Computed values

Q: What does DFT (PBE) give for Br6GdNa3 [R3] (under uniaxial strain of +0.75% in the [0001] direction)?
A: The largest spin moment on one atom is 6.765 μB, the energy relative to the unstrained cell is 0.080 meV/atom and the uniaxial stress, positive in tension is 0.138 GPa.

Task: estimate the DFT (r2SCAN) result for Mn6SSe4Te [P3m1] (constrained to the Zn6SSe4Te lattice).
Answer: density of states within about 0.4 eV of the Fermi level 0.218 states/eV per atom, spin polarisation near the Fermi level -25.73 % and largest spin moment on one atom 4.426 μB

Q: What does LAK give for N8Nb5Ta3 [P3m1]?
A: The density of states within about 0.4 eV of the Fermi level is 0.061 states/eV per atom.

Q: What does PET-MAD-S 1.6 (machine-learned potential) give for HfZrSi2O8 [I-4m2] (+0.8% biaxial strain in the (001) plane)?
A: The energy relative to the unstrained cell is 1.729 meV/atom and the mean in-plane stress, positive in tension is 3.103 GPa.

Task: estimate the DFT (PBEsol) result for Ge5Si [P-3m1].
Answer: volume 22.3 Å³ per atom

Q: What does PBE+D3(BJ) give for PbSb2Si [R3m]?
A: The density of states at the Fermi level is 0.282 states/eV per atom.

Task: estimate the DFT (PBEsol) result for AlGa2Sb3 [P3m1].
Answer: volume 28.7 Å³ per atom

Q: What does DFT (PBEsol) give for Al2GaN5Sc2 [R-3m] (constrained to the Sc2InAl2N5 lattice)?
A: The electron effective mass is 0.38 electron masses.

Q: What does PET-OMAD-S+D3(BJ) (machine-learned potential) give for B2Al4AsPSb4 [P3m1]?
A: The bulk modulus is 73 GPa.

Q: What does DFT (PBE) give for BaRh2 [Fd-3m]?
A: The volume is 21.0 Å³ per atom.

Q: What does PBE0@PBE give for Ge2O6Sn [C2] (+2% biaxial strain parallel to (010))?
A: The calculated band gap is 5.07 eV.

Task: estimate the LAK result for FeLa4Mn3Si4 [Pmm2] (+3% biaxial strain parallel to (001)).
Answer: density of states within about 0.4 eV of the Fermi level 0.755 states/eV per atom, spin polarisation near the Fermi level -32.33 % and largest spin moment on one atom 3.352 μB

Q: What does rigid-ion Morse (force field) give for SnSiO4 [Cmmm] (-0.8% uniaxial strain along [100])?
A: The energy relative to the unstrained cell is 0.651 meV/atom and the uniaxial stress, positive in tension is -2.595 GPa.

Q: What does DFT (PBE) give for Al6Cu2Mn3Ni [P2/m] (pressure: 6 GPa)?
A: The density of states within about 0.4 eV of the Fermi level is 0.457 states/eV per atom, the spin polarisation near the Fermi level is -22.25 % and the largest spin moment on one atom is 2.032 μB.

Experiment gives Mg0.5Zn0.5O (alloy) a band gap of 4.5 eV (film, metastable solid solution).
Task: estimate the HSE06@PBE result for MgO2Zn [Pm].
Answer: calculated band gap 3.55 eV

Q: What does PET-MAD-S 1.6 (machine-learned potential) give for tetragonal O2Zr (-1.5% biaxial strain parallel to (100))?
A: The energy relative to the unstrained cell is 4.857 meV/atom and the mean in-plane stress, positive in tension is -4.746 GPa.

Q: What does DFT (PBEsol) give for GeN8Si5 [Pm] (-3.6% (100) biaxial strain, out-of-plane dimension fixed)?
A: The static dielectric constant is 8.6.

Task: estimate the DFT (PBEsol) result for S2Se3Te3Zn8 [Pm] (-1.5% biaxial strain parallel to (001)).
Answer: calculated smallest direct gap 0.232 eV

Task: estimate the DFT (LDA) result for AlN2W [P-3m1].
Answer: density of states within about 0.2 eV of the Fermi level 0.233 states/eV per atom and mean Fermi velocity 7.332 10⁵ m/s

In experiments on AlO3Sc (Pnma), the volume is 9.30 Å³/atom (293 K, diffraction).
Q: What does DFT (PBE) give for AlO3Sc [R3m]?
A: The volume is 10.6 Å³ per atom.

Task: estimate the SevenNet-0 (machine-learned potential) result for AlCu2GaSe4 [P-3m1].
Answer: shear modulus (Hill average) 17.59 GPa, Young's modulus (Hill average) 48.26 GPa, elastic constant C11 75.10 GPa, elastic constant C12 37.05 GPa, elastic constant C13 46.39 GPa and elastic constant C33 221.6 GPa

Q: What does HSE06@PBE give for a sheet of GeSb2SeTe3 (+0.5% biaxial strain in its plane)?
A: The calculated band gap is 0.49 eV.

Q: What does PET-OMat-S (machine-learned potential) give for FeMnP [P4/nmm]?
A: The volume is 11.5 Å³ per atom.

Experiment gives Si (diamond, Fd-3m) at ambient pressure a highest zone-centre phonon of 520.2 cm⁻¹ (single crystal, 298 K, Raman scattering).
Task: estimate the EDIP (force field) result for Si [Ia-3] (at 1.5 GPa) (remark: without LO-TO splitting).
Answer: highest zone-center phonon 553 cm⁻¹